DFT results

| Compound | Space group | Case | experiment | Method | Remark | Result |
|---|---|---|---|---|---|---|
| monoclinic Nb$_{6}$C$_{5}$ | - | tantalum-on-niobium substitution (TaNb) (site 1 of 2), 1/18 substitution | - | r²SCAN | - | D(E) averaged from about 0.4 eV below to about 0.4 eV above E$_{F}$ 0.336 states/eV per atom |
| ThSe2Cl2 | C2/m | O substituting for Cl, 1 in 12 | - | r2SCAN+D3(BJ) | - | unit-cell edge length a 6.874 Å; unit-cell edge length b 13.46 Å; length of lattice vector c 6.839 Å; mean dopant-site bond length (CN = 2) 2.127 Å; volume change per atom -1.453 % |
| Ti2PtSi2 | P4/mbm | (100) surface, 15.4 Å film | - | r²SCAN | - | surface energy 2.1 J m⁻² |
| triclinic Ta$_{2}$Mo$_{9}$ | No. 2 | - | - | EAM (force field) | without LO-TO splitting | ω$_{max}$(Γ) 258 cm-1 |
| cubic Mo$_{6}$RhPb | No. 200 | - | - | GGA-PBEsol | - | volume per atom 16 Å³ per atom |
| monoclinic FeCoNi$_{4}$ | No. 6 | - | - | r²SCAN | - | magnetic moment per atom 1.3 μB/atom |
| CrB-type manganese monoboride | - | - | - | PBEsol+DMFT | - | largest long-lived d-shell local moment in the paramagnetic state 1.087 μB; largest instantaneous d-shell moment m$_{inst}$ 2.155 μB |
| trigonal CoAuIn$_{3}$ | No. 156 | (11$\bar{2}$0)-oriented surface, 6.7 Å slab | - | HSE | - | theoretical energy gap 0.0 eV |
| tetragonal Rb$_{2}$CrH$_{5}$ | No. 123 | cadmium-on-chromium substitution (CdCr), 1/4 substitution | - | GGA-PBEsol | not the ground state | total spin magnetic moment of the cell 10 μB; maximum local spin moment 2.285 μB |
| hexagonal Hf$_{4}$GaGeC$_{2}$ | No. 187 | (11$\bar{2}$0)-oriented surface, 6.5 Å slab | - | r²SCAN | - | work function φ 3.3 eV |
| rhombohedral BaPd$_{2}$Bi$_{3}$ | No. 166 | neutral bismuth self-interstitial (Bi$_{i}$), supercell of 24 atoms | - | GGA-PBEsol | - | D(E) averaged from about 0.4 eV below to about 0.4 eV above E$_{F}$ 0.329 states/eV per atom |
| alpha-Sr$_{2}$VO$_{4}$ | - | - | a = 3.827, c = 12.548 Å (powder, 20 K, high-resolution synchrotron XRD) | r²SCAN | - | unit-cell edge length a 3.795 Å; length of lattice vector c 12.70 Å |
| Ag$_{2}$PdF$_{4}$ | - | (010) slab, slab thickness of about 9 Å, surface indexed in the ordered cell | - | GGA-PBEsol | - | conduction band minimum below the vacuum level 4.8 eV |
| GeSiC | Cm | (010) surface, 9.9 Å film | - | BEEF-vdW | - | work function φ 4.9 eV |
| Mo2CoNi4Cu | P4/mmm | - | - | r²SCAN | - | D(E) averaged from about 0.4 eV below to about 0.4 eV above E$_{F}$ 1.137 states/eV per atom; spin polarization near the Fermi level 42.86 %; maximum local spin moment 1.233 μB |
| Au$_{3}$Sn$_{4}$ | - | (100) slab, slab thickness of about 8 Å, surface indexed in the ordered cell | - | r²SCAN | - | work function φ 4.4 eV |
| cubic YPo | No. 225 | (001)-oriented surface, 12.5 Å slab | - | TM | - | D(E) averaged from about 0.2 eV below to about 0.2 eV above E$_{F}$ 0.670 states/eV per atom |
| tetragonal Y$_{4}$Ag$_{3}$Zn | No. 123 | gold-on-zinc substitution (AuZn), 1/4 substitution | - | AM05 | - | D(E) averaged from about 0.4 eV below to about 0.4 eV above E$_{F}$ 0.881 states/eV per atom |
| Ta2Sn4Pt2PSe15 | Cm | close pair | - | SevenNet-l3i5 (machine-learned potential) | doubtful: it includes the strain energy of another functional's geometry | pair association energy (negative favors association) 0.071 eV |
| monoclinic Sr$_{4}$Al$_{2}$Ge$_{2}$BiAs | No. 6 | - | - | GGA-PBEsol | doubtful: the cell and its end members may not have kept one structure | mixing enthalpy with respect to P21/m Sr$_{2}$AlGeAs and P21/m Sr$_{2}$AlGeBi 71.28 meV/atom |
| cubic MnCoPtZn | No. 216 | neutral manganese-on-platinum antisite defect (MnPt), supercell of 32 atoms | - | r²SCAN | - | average outward displacement of the defect's nearest neighbors 0.006 Å; maximum host-atom displacement 0.033 Å |
| monoclinic Pb$_{4}$SnSe$_{2}$Te$_{3}$ | No. 12 | (010)-oriented surface, 4.4 Å slab | - | GGA-PBEsol | - | conduction band minimum below the vacuum level 3.6 eV |
| In8P4As3Sb | P3m1 | neutral In vacancy (site 1 of 8), 48-atom cell, from the pure elements | - | GGA-PBEsol | - | formation energy E$_{f}$ 3.8 eV |
| La2NiCuO6 | - | (11-20) film, about 11 Å thick | - | GGA-PBEsol | - | D(E) averaged from about 0.2 eV below to about 0.2 eV above E$_{F}$ 0.336 states/eV per atom |
| HCoOCl | P63mc | (11-20) surface, 8.2 Å film | - | r2SCAN+rVV10 | doubtful: it includes the strain energy of another functional's geometry | surface energy 0.5 J m⁻² |
| cubic Hf$_{3}$UN$_{4}$ | No. 221 | - | - | MACE-MPA-0 (machine-learned potential) | - | Voigt–Reuss–Hill shear modulus 100.5 GPa; E$_{VRH}$ 266.2 GPa; frequency of the highest optical mode at Γ in the computed cell 437.2 cm-1; mixing enthalpy with respect to Fm$\bar{3}$m UN and Fm$\bar{3}$m HfN 13.44 meV/atom; polycrystalline Poisson's ratio ν (Hill average) 0.324; longitudinal acoustic velocity (polycrystalline average) 5.270 km s⁻¹ |
| hexagonal Y$_{2}$Pt$_{3}$Cu | No. 194 | (10$\bar{1}$0)-oriented surface, 9.4 Å slab | - | r²SCAN | - | D(E) averaged from about 0.2 eV below to about 0.2 eV above E$_{F}$ 0.510 states/eV per atom |
| rhombohedral KIrS$_{2}$ | No. 166 | (11$\bar{2}$0)-oriented surface, 3.7 Å slab | - | LDA | - | work function φ 2.7 eV |
| tetragonal VPtGa | No. 107 | - | - | r²SCAN | - | D(E) averaged from about 0.4 eV below to about 0.4 eV above E$_{F}$ 0.741 states/eV per atom |
| HfZrV4 | F-43m | - | - | HISS | - | D(E) averaged from about 0.4 eV below to about 0.4 eV above E$_{F}$ 1.539 states/eV per atom |
| Si3Ge2Sn | Cm | - | - | GGA-PBEsol | - | K$_{0}$ 74 GPa |
| LaTaO4 | Cmc21 | Ce substituting for Ta, 1 in 4 | - | r²SCAN | - | total spin magnetic moment of the cell 1 μB; maximum local spin moment 0.429 μB |